compound & space group & case & experiment & functional & result \\
\hline
antiperovskite Li3OBr & Pm-3m & - & a = 4.02 Å (antiperovskite) & PBEsol & lattice constant a 3.938 Å \\
WMoO6 & P4mm & - & - & LDA & lattice constant a 5.273 Å; lattice constant c 3.907 Å \\
In$_3$GaAlP$_5$ & R3m & - & - & r2SCAN & lattice constant a 4.047 Å; lattice constant c 49.73 Å; density 4.209 g/cm³; mean distance to the nearest neighbour 2.436 Å; shortest distance between two atoms 2.354 Å \\
SnSiO$_4$ & #4 & - & - & PBE & lattice constant a 5.294 Å; lattice constant b 4.876 Å; lattice constant c 7.739 Å; density 3.504 g/cm³; mean distance to the nearest neighbour 1.745 Å; β of the conventional cell 90.05 ° \\
SnGe$_3$ & #187 & bismuth-on-tin substitution (Bi$_{\mathrm{Sn}}$), doped with 25% bismuth & - & r2SCAN & lattice constant a 4.185 Å; lattice constant c 14.01 Å; mean distance from the doped site to its 4 nearest neighbours 2.849 Å; change in volume per atom 2.843 % \\
CdPbSSe & #160 & bismuth-on-lead substitution (Bi$_{\mathrm{Pb}}$), 1 out of 7 & - & PBEsol & lattice constant a 4.063 Å; lattice constant c 19.92 Å; mean distance from the doped site to its 6 nearest neighbours 2.908 Å; change in volume per atom -0.050 % \\
V$_3$C$_2$F & #115 & tin-on-vanadium substitution (Sn$_{\mathrm{V}}$) (4-fold site), doped with 8.33% tin & - & PBE & lattice constant a 2.796 Å; lattice constant c 8.370 Å; mean distance from the doped site to its 4 nearest neighbours 2.404 Å; change in volume per atom 4.965 % \\
B1 aluminium nitride & - & lead-on-aluminum substitution (Pb$_{\mathrm{Al}}$), 1 out of 27 & - & PBE & lattice constant a 4.123 Å; mean distance from the doped site to its 6 nearest neighbours 2.247 Å; change in volume per atom 4.042 % \\
FeSrO$_2$ & #123 & - & a = 3.991, c = 3.475 Å (295 K, synchrotron powder X-ray diffraction) & PBEsol & lattice constant a 3.850 Å; lattice constant c 3.474 Å \\
cubic SrZrO3 & Pm-3m & - & a = 4.154 Å (cubic perovskite, high-temperature phase, stable above 1360 K), density 5.48 g/cm³ (cubic, theoretical (X-ray) density) & PBEsol & lattice constant a 4.127 Å; density 5.357 g/cm³; mean distance to the nearest neighbour 2.235 Å; mean distance from Zr to its 6 nearest neighbours 2.064 Å \\
Lu$_2$RbCsSe$_4$ & #12 & - & - & PBE & lattice constant a 16.53 Å; lattice constant b 4.185 Å; lattice constant c 7.247 Å; density 5.918 g/cm³; mean distance to the nearest neighbour 3.015 Å; β of the conventional cell 98.31 ° \\
TiZrSi$_2$ & #11 & - & - & PBEsol & lattice constant a 5.140 Å; lattice constant b 3.696 Å; lattice constant c 6.737 Å; density 5.068 g/cm³; mean distance to the nearest neighbour 2.529 Å; β of the conventional cell 91.25 ° \\
MoWTe$_4$ & - & sheet & - & PBE & lattice constant a 3.488 Å; lattice constant b 6.341 Å; height between the outermost atoms 4.161 Å \\
Ga3AlAs4 & P-4m2 & Si substituting for Ga (site 2 of 2), under +1% of biaxial strain in the (001) plane, 1 in 12 & - & PBEsol & lattice constant a 4.066 Å; lattice constant c 11.11 Å; mean distance from the doped site to its 4 nearest neighbours 2.404 Å; change in volume per atom -0.309 % \\
Zn$_2$MgO$_3$ & #156 & - & - & LDA & lattice constant a 3.194 Å; lattice constant c 7.774 Å; density 4.909 g/cm³; mean distance to the nearest neighbour 1.948 Å; shortest distance between two atoms 1.943 Å \\
SnGe$_2$Si$_3$N$_8$ & #5 & indium-on-silicon substitution (In$_{\mathrm{Si}}$) (site 1 of 2), 1 out of 6 & - & PBEsol & lattice constant a 9.702 Å; lattice constant b 6.861 Å; lattice constant c 6.879 Å; mean distance from the doped site to its 4 nearest neighbours 2.084 Å; change in volume per atom 4.548 % \\